* Li1 Pd1 Rh1 Zn1 [No. 216]: HSE06 computed band gap 0.00 eV
* Br4 S3 Se1 Zn4 [No. 1]: TASK computed band gap 2.98 eV
* Mg1 Mo1 O4 [No. 63]: sX-LDA computed band gap 5.19 eV; vs measured: Mg1 Mo1 O4 (C2/m): optical gap 4.97 eV (the energy at which the edge's Urbach tails converge, from 100 to 500 K, by optical absorption, on a single crystal)
* Pd5 Sn1 [No. 12]: HISS computed band gap 0.00 eV
* Hg4 S2 Se1 Te1 [No. 12], lattice fixed to that of Pb4S2SeTe: HSE06 (remark: doubtful: a control may not isolate what it is meant to, or may not be quite as described) computed band gap 0.00 eV
* As1 Rh1 S1 [No. 31]: PBEsol0 (remark: doubtful) computed band gap 1.43 eV; vs measured: As1 Rh1 S1 (phase not stated): band gap 1.2 eV
* 1T-HfS2 [P-3m1], at 4 GPa: GW (G0W0@PBE) computed band gap 1.53 eV; vs measured: HfS2 (P-3m1) at ambient pressure: band gap 1.7 eV
* AgF3 [P6322]: MS1 computed band gap 0.00 eV
* Cu3 Ge1 Sr2 [No. 166], lattice fixed to that of Sr2Pd3Ge: optB88-vdW computed band gap 0.00 eV
* Ba2 Ga1 Pd3 [No. 25]: HSE06 computed band gap 0.00 eV
* Ba1 Cu1 Ga1 Pd1 [No. 160], ε_biax = -3% in the (0001) plane: r2SCAN computed band gap 0.00 eV
* Hf1 Pt1 S2 Se2 [No. 8], lattice fixed to that of TiPtS2Se2: vdW-DF-cx (remark: doubtful: the gap is so narrow that the bands may be crossed or inverted) computed band gap 0.13 eV